Simulation summary

## B2 IrAl (space group Pm-3m)
r2SCAN results
average band velocity magnitude at EF: 5.044 10⁵ m/s
melting point: 2591 K
experiment: melting point 2393 K (phase-diagram study by thermal analysis)

## Fe2GaN3 (space group Imm2), -1.2% biaxial strain in the (100) plane
PBE results
cell length a: 3.139 Å
cell parameter along the b axis: 9.331 Å
unit cell dimension c: 4.176 Å
mass per unit volume: 6.066 g/cm³
average nearest-neighbor distance: 1.857 Å
shortest center-to-vertex distance in the N coordination polyhedron: 1.834 Å

## B2 CoFe (space group No. 221), -2% axial strain in the [110] direction
MEAM (force field) results
atomic volume: 11.6 Å³ per atom
experiment: unstrained CoFe (Pm-3m): volume 11.66 Å³/atom (diffraction)

## orthorhombic LiH2OCl (space group No. 63), using the LiH2OBr cell parameters
PBEsol+D3 results
computed energy gap: 5.08 eV